According to r2SCAN meta-GGA, AlN$_3$OSiW in P3m1, trigonal has an interlayer sliding barrier of 4.78 meV/Å^2 and an interlayer sliding barrier (at the harder gap if there are two) of 4.78 meV/Å^2.
At the r2SCAN+rVV10 level, Pt$_2$Rh (0001) in P$\bar{3}$m1, trigonal shows a WF of 5.67 eV.
At the Boltzmann equation in PET-MAD, on a structure that the potential relaxed and DFT didn't level, AsGa$_2$Li$_2$P$_3$Zn$_2$ in P$\bar{4}$m2, tetragonal (temperature: 300) shows an isotropic average of the lattice thermal conductivity κ$_l$ at 300 K from MLP-based BTE calculations of 9.40 W/mK, a lattice thermal conductivity along the most conductive direction at 300 K from the Boltzmann transport equation with a machine-learned potential of 10.10 W/mK, a smallest principal value of the MLIP-based BTE lattice thermal conductivity tensor at 300 K of 7.99 W/mK, an anisotropy factor κ$_{lat}$(max)/κ$_{lat}$(min) at T = 300 K from the BTE with MLIP force constants of 1.26, a Tr(κ$_L$)/3 of the isotope-pure crystal at 300 K from the phonon Boltzmann equation with an ML interatomic potential of 9.55 W/mK and an avg. phonon linewidth/frequency (300 K, BTE, ML potential) of 1.76 %.
At the r2SCAN meta-GGA level, O$_6$RuTiY in P2$_1$/c, monoclinic shows an E$_f$ of -2.66 eV atom⁻¹.
At the r2SCAN meta-GGA level, EuS$_6$Ta$_2$W in Amm2, orthorhombic shows an E$_f$ of -1.43 eV atom⁻¹.
According to HSE06 hybrid DFT, SrPbTi2S6 in P21/m has a calculated E$_g$^dir of 1.15 eV.
At the r2SCAN+rVV10 level, NaAlS2 in Pbca shows an E$_f$ of -1.41 eV atom⁻¹.
At the r2SCAN+D4 level, HgO$_6$V$_2$ in C2/m, monoclinic shows a volume of 13.4 Å³/atom. As measured, HgO6V2 (Pbca) has a volume of 11.81 Å³/atom (diffraction).
At the Boltzmann equation in PET-MAD, on a structure that the potential relaxed and DFT didn't level, HfMgO$_8$Sb$_2$ in Immm, orthorhombic (temperature: 300, grain: 20) shows an isotropic average of the lattice thermal conductivity κ$_l$ at 300 K from MLP-based BTE calculations of 21.42 W/mK, a lattice thermal conductivity along the most conductive direction at 300 K from the Boltzmann transport equation with a machine-learned potential of 26.81 W/mK, a smallest principal value of the MLIP-based BTE lattice thermal conductivity tensor at 300 K of 14.34 W/mK, an anisotropy factor κ$_{lat}$(max)/κ$_{lat}$(min) at T = 300 K from the BTE with MLIP force constants of 1.87, a Tr(κ$_L$)/3 of the isotope-pure crystal at 300 K from the phonon Boltzmann equation with an ML interatomic potential of 21.67 W/mK and an avg. phonon linewidth/frequency (300 K, BTE, ML potential) of 1.01 %.
According to r2SCAN meta-GGA, O$_{16}$PdPo$_7$ in P1, triclinic has a calculated E$_{gap}$ of 1.20 eV.
At the Boltzmann equation in PBEsol level, zinc-blende AlN (temperature: 300, grain: 20) shows a PBEsol-BTE ⟨κ$_{lat}$⟩ at 300 K of 288.79 W/mK, a lowest directional κ$_L$ at 300 K from the PBEsol phonon Boltzmann transport equation of 288.79 W/mK, a lattice thermal conductivity anisotropy κ$_{max}$/κ$_{min}$ at 300 K (PBEsol, BTE) of 1.00, a phonon ⟨Γ/ω⟩ at 300 K (PBEsol, BTE) of 0.19 %, a coherence fraction κ$_C$/κ$_L$ at 300 K (PBEsol, BTE) of 0.52 % and a directionally averaged κ$_L$ at 300 K for 20 nm grains from the PBEsol phonon BTE of 38.14 W/mK. In the lab, AlN (P63mc) shows a thermal conductivity of 260 W/(m K) (ceramic, >99.8% purity).
According to r2SCAN meta-GGA, Au7InGa3Rh3O14 in P-3 has a lattice contribution to the thermal conductivity at 300 K, maximized over direction (Boltzmann equation, r2SCAN functional) of 17.42 W/mK and a bulk-normalised phonon thermal conductivity κ$_{ph}$/κ$_{ph}$,bulk at grain size d = 50 nm and T = 300 K (r2SCAN) of 42 %.
According to r2SCAN+rVV10, Bi$_3$Lu$_4$ in I$\bar{4}$3d, cubic has a volume of 27.5 Å³/atom.
According to PBEsol, for the best-conducting or the mean polarisation, CaHfZrN3 in P3m1 (wavelength: 555, thickness: 200) (remark: above a zero of ε1 at 1.23 eV that is too damped to count) has a lowest plasmon excitation energy (polarization-averaged or polarized along the best-conducting direction) of 1.77 eV.
According to harmonic phonons (r2SCAN+U, with PBEsol+U's Born charges), Ca$_9$FeO$_{10}$ in C2/m, monoclinic (element: Fe) has a square root of the one-axis MSD of iron atoms at 0 K calculated with r²SCAN+U of 0.0473 Å and a square root of the one-axis MSD of iron atoms at 298 K calculated with r²SCAN+U of 0.089 Å.
According to phonons alone in r2SCAN, at 300 K, Al$_3$CuNi in P3m1, trigonal has an electron MFP at 300 K (r²SCAN, incl. SOC correction if any) of 31.3 nm and an intrinsic (phonon-limited) resistivity ρ$_e$-ph at T = 300 K (r²SCAN plus SOC correction, if any) of 4.98 uOhm cm.
At the r2SCAN meta-GGA level, BeGa$_2$O$_4$ (1 0 0) in Pnma, orthorhombic shows an ionisation energy of 7.35 eV.
At the r2SCAN meta-GGA level, VO(PO4) in C2 (temperature: 300) shows a lattice contribution to the thermal conductivity at 300 K, maximized over direction (Boltzmann equation, r2SCAN functional) of 7.33 W/mK, a κ$_L$ (avg., isotopically pure, 300 K, r2SCAN-BTE) of 5.25 W/mK, a four-phonon scattering fraction for heat-carrying modes at 300 K from the Boltzmann transport equation with r2SCAN of 10.6 %, a phonon MFP at 50% of cumulative κ$_L$ at 300 K from the Boltzmann transport equation with r2SCAN of 41.3 nm, a BTE-calculated LTC along the a axis at 300 K using r2SCAN of 6.56 W/mK and a BTE-calculated b-direction phonon thermal conductivity κ$_{ph}$ at 300 K in r2SCAN of 2.49 W/mK.
According to r2SCAN meta-GGA, AsCdP in I2$_1$2$_1$2$_1$, orthorhombic (temperature: 300) has a lattice thermal conductivity along the c axis at 300 K (BTE, r2SCAN) of 5.58 W/mK.
At the ensemble Monte Carlo (on r2SCAN's valleys corrected by HSE06) level, BeNaP in P6$_3$/mmc, hexagonal (remark: still rising where the simulation ends) shows a peak drift velocity v$_p$ of electrons of 1.07 10⁷ cm/s.
At the HSE06 hybrid DFT level, BiO$_6$ScSr$_2$ in P2$_1$/c, monoclinic shows an aa component of the lattice thermal conductivity tensor at 300 K (phonon Boltzmann equation, DFT-HSE06) of 3.76 W/mK, a κ$_{lat}$ along the b axis at 300 K from the phonon Boltzmann equation in HSE06 of 3.59 W/mK, a κ$_L$ along c at 300 K (HSE06, phonon BTE) of 3.86 W/mK, a mean free path above which phonons carry half of the heat at 300 K (Boltzmann transport, HSE06) of 46.5 nm, an orientation-averaged phonon thermal conductivity at 300 K excluding phonon-isotope scattering (BTE with the HSE06 hybrid functional) of 3.75 W/mK and a proportion of heat-carrying phonon scattering due to 4-phonon interactions at 300 K (Peierls-Boltzmann equation, HSE06 hybrid functional) of 8.1 %.
According to vdW-DF-cx, hexagonal MoTe$_2$ has a total magnetic moment per atom of 0.00 μ_B/atom.
At the strained cells' stresses (r2SCAN+rVV10) level, Cs$_2$IrNaPt$_3$Te$_6$ in R$\bar{3}$m, rhombohedral (temperature: 300, bands: hse06, carriers: holes, doping: 19) shows an input longitudinal modulus for the AMSET calculation of 61 GPa.
At the r2SCAN meta-GGA level, B$_2$Pd$_3$ (01$\bar{1}$2) in R$\bar{3}$c, rhombohedral shows a WF of 4.72 eV.